## ZrH (space group P42/mmc), on the lattice of TiH
r²SCAN results
D(E) averaged from about 0.2 eV below to about 0.2 eV above EF: 0.428 states/eV per atom

## MnFePdPt (space group Pmm2, No. 25)
PET-OMat-S (machine-learned potential) results
remark: not the ground state
lowest optical phonon frequency at Γ (imaginary shown as negative): 98.18 cm-1

## EuMoB3 (space group P2_1/m, No. 11)
PBE+U results
ΔHf: -0.33 eV atom⁻¹

## ordered Ge0.5Si0.5C (space group R3m, No. 160), -0.5% biaxial strain in the (11-20) plane
PBEsol results
computed bandgap energy: 1.28 eV

## V4AlC3 MAX phase (space group P6_3/mmc, No. 194), +3% biaxial strain in the (0001) plane
PBE results
lattice constant a: 3.013 Å
lattice constant c: 22.40 Å
mass per unit volume: 5.029 g/cm^3
average nearest-neighbor distance: 2.152 Å
shortest bond length from C to its first coordination sphere: 2.025 Å
first-shell C bond distance (max.): 2.125 Å
experimental value: unstrained V4AlC3 (P63/mmc): a = 2.93, c = 22.74 Å, density 5.16 g/cm³ (theoretical density from lattice parameters)

## ordered SnS1.5Se0.5 (space group P3m1, No. 156)
GLLB-SC results
hole effective mass mh* harmonically averaged over directions: 0.605 mₑ

## ordered Zr0.5Hf0.5Si (space group Pmmm, No. 47)
optB88-vdW results
D(E) averaged from about 0.2 eV below to about 0.2 eV above EF: 0.415 states/eV per atom
mean carrier speed at the Fermi energy: 4.474 10⁵ m/s

## tetragonal SrC2 (space group I4/mmm, No. 139), +3% uniaxial strain along [001]
PBE results
lowest optical phonon frequency at Γ (imaginary shown as negative): 173.1 cm-1

## CdCu3O4 (space group P3m1)
HSE06 results
computed bandgap energy: 0.00 eV

## Mg4CdZnO6 (space group P2/m, No. 10), at 4 GPa
PBEsol results
volume: 9.8 Å³ per atom

## GeSi2N4 (space group R3m)
SevenNet-0 (machine-learned potential) results
volume: 9.0 Å³ per atom

## Ca2TiSnO6 (space group P4/mmm, No. 123), at 6 GPa
r²SCAN results
volumetric strain: -3.030 %

## ZnNi3O4 (space group R-3m, No. 166), +2% biaxial strain in the (0001) plane
PBEsol results
volume: 9.1 Å³ per atom

## Pb2AlTaO6 (space group P4/mmm), -1% biaxial strain in the (001) plane
PET-OMAD-S+D3(BJ) (machine-learned potential) results
energy relative to the unstrained structure: 3.030 meV per atom
average in-plane stress (tensile positive): -4.133 GPa

## Fe2CoCu (space group P2/m, No. 10), +3.6% biaxial strain in the (001) plane
LDA (VWN) results
total magnetic moment per atom: 1.69 Bohr magnetons per atom

## AgHgVF6 (space group P-31c, No. 163)
PBE+U results
volume: 15.2 Å³ per atom

## Ruddlesden-Popper Ba2ZrO4 (space group I4/mmm)
HSE06 results
computed bandgap energy: 4.60 eV

## hcp Ti, +1.6% biaxial strain in the (0001) plane
LDA results
remark: without LO-TO splitting
highest Γ-point phonon frequency: 224 cm-1

## GeIn3SbSe7 (space group P3m1, No. 156)
rVV10 results
volume: 26.5 Å³ per atom

## CoPt2Ni (space group I-4m2)
EAM (force field) results
remark: without LO-TO splitting
highest Γ-point phonon frequency: 233 cm-1

## L1₁-ordered PtCu, +2% uniaxial strain along [0001]
PBE results
average transverse strain: -0.453 %

## Ag5CuBi2 (space group Pmm2, No. 25)
PBE results
D(E) averaged from about 0.2 eV below to about 0.2 eV above EF: 0.385 states/eV per atom

## MoPtNi (space group Imm2, No. 44)
LDA results
D(E) averaged from about 0.2 eV below to about 0.2 eV above EF: 0.650 states/eV per atom
mean carrier speed at the Fermi energy: 4.342 10⁵ m/s
polycrystalline shear modulus in the Voigt-Reuss-Hill approximation: 131.9 GPa
E_VRH: 346.2 GPa
νH: 0.312
polycrystalline P-wave velocity: 5.744 km/s

## SnGa4Se7 (space group Pc, No. 7), +1% uniaxial strain along [001], other dimensions held
r²SCAN results
remark: doubtful
hole effective mass mh* harmonically averaged over directions: 1.563 mₑ

## AgNbO3 (space group Cmcm, No. 63), +1% uniaxial strain along [001], other dimensions held
HSE06@PBE results
computed bandgap energy: 2.91 eV
experimental value: unstrained AgNbO3 (Pbcm): band gap 2.8 eV (polycrystal, UV-vis absorption)

## La2NiLiSb4 (space group P-4m2, No. 115), +2% biaxial strain in the (100) plane
PBE results
volume: 25.8 Å³ per atom

## AuIn3 (space group P6_3/mmc, No. 194)
r2SCAN+D4 results
remark: doubtful: it includes the strain energy of another functional's geometry
ΔHf: -0.03 eV atom⁻¹

## SnGe2N4 (space group R3m, No. 160), +1.2% shear strain between [1-100] and [11-20]
PBEsol results
energy relative to the unstrained structure: 0.680 meV per atom
stress in shear: 1.650 GPa

## ZrSi5C6 (space group P3m1)
PBE results
remark: doubtful: the cell is unstable against strain in DFT
C11: 392.7 GPa
C12: 95.92 GPa
C13: 71.00 GPa
C33: 452.4 GPa
C44: -1992 GPa

## WMoS4 (space group P-6m2)
PBE+D3(BJ) results
electron band mass: 0.56 mₑ

## CdSiN2 (space group P3m1)
PBE results
mass per unit volume: 5.597 g/cm^3
average nearest-neighbor distance: 1.846 Å
lattice constant a: 3.155 Å
lattice constant c: 5.799 Å
average distance from the Cd site to its 4 nearest neighbors: 2.210 Å

## W2MoS6, free-standing 2D crystal, +2.4% uniaxial strain along a shortest lattice vector
PBEsol results
conduction band minimum below the vacuum level: 4.13 eV